DFT results

Crystal & Symmetry & System & Method & Remark & Calculated bandgap [eV] & experiment \\
\hline
tetragonal HfZrO₄ (HZO) & P4̄m2 & - & B3LYP & - & 6.21 & - \\
PbCl2 & P63mc & - & HSEsol & - & 3.84 & PbCl2 (orthorhombic, Pnma): band gap 4.86 eV (5 K, from n=1 and n=2 excitons, assumed hydrogenic, exciton series) \\
orthorhombic Zr₄HfO₁₀ & Immm & at 3 GPa & HSE06 & - & 5.05 & - \\
orthorhombic HfTiN & Cmmm & (001) plane strained biaxially by +3%, remaining dimensions unchanged & LAK & - & 0.00 & - \\
monoclinic ZrTi₂VO₈ & Cm & - & r2SCAN & - & 0.89 & - \\
tetragonal Cd₈SnSiGe₂ & I4/mmm & - & optB88-vdW & - & 0.00 & - \\
t-zirconia & - & +2% [110] uniaxial strain & PBE & - & 3.86 & unstrained ZrO2 (tetragonal, P42/nmc): band gap 5.8 eV \\
GaAs & F-43m & on the lattice of GaP & WC & - & 0.99 & unstrained GaAs (F-43m): band gap 1.35 eV (direct) \\
monoclinic LuScTa₂O₈ & P2 & -2% [001] uniaxial strain & r2SCAN & - & 4.68 & - \\
Hf4Se7Te & Cm & - & optB88-vdW & - & 0.35 & - \\
tetragonal HfTi₆N₇ & I4/mmm & +1% equibiaxial strain in (001) & r2SCAN & - & 0.00 & - \\
trigonal In₄AlBN₆ & P3m1 & at 16 GPa & HSE06@PBE & - & 1.21 & - \\
orthorhombic Al₄PAs₂Sb & Amm2 & lattice fixed to that of Ga₄PAs₂Sb & LAK & - & 1.32 & - \\
GeBiSbTe4 & R3m & +2.4% uniaxial strain along [1-100] & LDA & doubtful: the gap is so narrow that the bands may be crossed or inverted & 0.12 & unstrained GeBiSbTe4 (trigonal, R-3m): band gap 0.2 eV \\
trigonal BaSnCO & P3m1 & at 4 GPa & PBEsol & - & 0.29 & - \\
orthorhombic La₂LuAl₃O₉ & Cmmm & at 5 GPa & HSE06@PBE & - & 5.03 & - \\
corundum (alumina) & - & at 7.5 GPa & HSE06@PBE & - & 8.35 & Al2O3 (R-3c) at ambient pressure: band gap 9.6 eV (XPS valence edge plus core-level electron energy loss onset) \\
MgSiO3 & Pnma & - & LDA & - & 5.42 & MgSiO3 (enstatite, Pbca): band gap 8.8 eV (300 K, normal-incidence specular reflectance) \\
orthorhombic Sb₃N₅ & Imm2 & - & r2SCAN & - & 0.44 & - \\
SrCu2As2 & P-3m1 & - & HSE06 & - & 0.00 & SrCu2As2 (I4/mmm): band gap 0 eV (metallic, no gap) \\
ScInN2 & P4/mmm & - & GW (G0W0 from PBE) & - & 1.08 & - \\
tetragonal SnSi₃ & P4̄m2 & - & GW (G0W0 from LDA) & - & 0.60 & - \\
Al3GaO6 & R3 & - & PBEsol & - & 4.77 & Al3GaO6 (alloy, R-3c): band gap 7.88 eV (film, XPS energy-loss onset) \\
cubic KSrHfBiO₆ & F4̄3m & - & optB88-vdW & - & 1.53 & - \\
trigonal SnSiO₄ & P321 & - & PBEsol & doubtful & 2.23 & - \\
delafossite copper scandium oxide & R3̄m & - & RPBE & - & 2.34 & optical gap 3.88 eV (3-layer polytype, powder, UV-vis absorption spectra) \\
trigonal TiNbN₂ & P321 & - & PBE & - & 0.00 & - \\
ScYO3 & P63/mmc & at 6 GPa & LAK & - & 3.89 & ScYO3 (phase not stated): band gap 5.8 eV (film, co-sputtered on Ge) \\
monoclinic Ru₃AuAlB₇ & Pm & +2% equibiaxial strain in (001) & PBE & - & 0.00 & - \\
monoclinic In₂AlGaN₄ & Cm & -1% equibiaxial strain in (100) & PBEsol & - & 0.87 & - \\
cryolite-type Na3LuF6 & P21/c & - & HSE06 & - & 8.58 & - \\
Ni4PtSi3 & R3 & on the lattice of Ni4GeSi3 & PBE & - & 0.00 & - \\